First-principles data

Al5RhTi (#123) by MS0 => density of electronic states g(E) within roughly 0.4 eV on either side of the Fermi level 0.366 states/eV per atom
CuPd2As (#225), neutral Pd_As, 32-atom cell by vdW-DF3-opt2 => density of electronic states g(E) within roughly 0.4 eV on either side of the Fermi level 0.502 states/eV per atom
PtRhFeMg (#216), neutral v_Mg, 32-atom cell by PBEsol => density of electronic states g(E) within roughly 0.4 eV on either side of the Fermi level 0.802 states/eV per atom, spin polarisation of the electronic states near the Fermi level -70.96 %, total magnetization of the cell 34 Bohr magnetons, largest atomic spin magnetic moment 3.303 Bohr magnetons
Cd3LaMg2 (#38) by r2SCAN => density of electronic states g(E) within roughly 0.4 eV on either side of the Fermi level 0.545 states/eV per atom
ZnNaK2F6 (#87) by PBEsol => density of electronic states g(E) within roughly 0.4 eV on either side of the Fermi level 0.603 states/eV per atom
Cu2Ni3Co2 (#107), neutral v_Cu (next to 8 Cu and 4 Ni), 35-atom cell by r2SCAN+rVV10 => density of electronic states g(E) within roughly 0.4 eV on either side of the Fermi level 0.817 states/eV per atom, spin polarisation of the electronic states near the Fermi level -64.10 %, total magnetization of the cell 28.49 Bohr magnetons, largest atomic spin magnetic moment 1.986 Bohr magnetons
Ga7CuBa2 (#21), Sn_Ga (site 1 of 5), 1 in 21 by r2SCAN+SOC => density of electronic states g(E) within roughly 0.4 eV on either side of the Fermi level 0.321 states/eV per atom
HfYBa2O6 (#225), Mo_Hf, 1 in 4 by PBEsol => density of electronic states g(E) within roughly 0.4 eV on either side of the Fermi level 0.605 states/eV per atom, spin polarisation of the electronic states near the Fermi level -12.82 %, total magnetization of the cell 1.307 Bohr magnetons, largest atomic spin magnetic moment 0.090 Bohr magnetons
In7Sc3 (#2), Hf_Sc (next to 10 In and 2 Sc), 1 in 9 by r2SCAN+SOC => density of electronic states g(E) within roughly 0.4 eV on either side of the Fermi level 0.471 states/eV per atom
AlAg2BaSe4 (#23), neutral v_Al, 32-atom cell by SCAN+rVV10 => density of electronic states g(E) within roughly 0.4 eV on either side of the Fermi level 0.295 states/eV per atom
Y5Al3C4 (P4/mbm), Si substituting for C (next to 1 Al), 1 in 16 by HSE06 => density of electronic states g(E) within roughly 0.4 eV on either side of the Fermi level 0.230 states/eV per atom
Ti5TaO12 (#12), N_O (site 2 of 5), 1 in 24 by BEEF-vdW => density of electronic states g(E) within roughly 0.4 eV on either side of the Fermi level 0.424 states/eV per atom
Mo2NbTi (#123), Fe_Mo, 1 in 16 by AM05 => density of electronic states g(E) within roughly 0.4 eV on either side of the Fermi level 1.120 states/eV per atom
Ta2CN (#36), B_N, 1 in 8 by PBEsol => density of electronic states g(E) within roughly 0.4 eV on either side of the Fermi level 0.577 states/eV per atom
MgV2O4 (I41/amd) by PBEsol => density of electronic states g(E) within roughly 0.4 eV on either side of the Fermi level 0.649 states/eV per atom, largest atomic spin magnetic moment 1.361 Bohr magnetons [experiment: ordered moment 0.7 μB (for V, neutron diffraction)]
Al2Sc6N (#225), neutral H_i, 36-atom cell by LAK => density of electronic states g(E) within roughly 0.4 eV on either side of the Fermi level 0.821 states/eV per atom